Computed values

Calculations on AlGaCu2S4 (I-4) with hybrid DFT (HSE06) yield an average volume per atom of 19 Å3/atom.
Calculations on VO2 (Pca21) with r2SCAN+U yield an average volume per atom of 10 Å3/atom. As measured, VO2 (P21/c) has a volume of 9.84 Å³/atom (diffraction).
Calculations on cesium thorate (C2/m) with DFT (r2SCAN) yield an average volume per atom of 22 Å3/atom.
With DFT (r2SCAN), we obtain for TiZnLi2O4 (P21) an average volume per atom of 11 Å3/atom.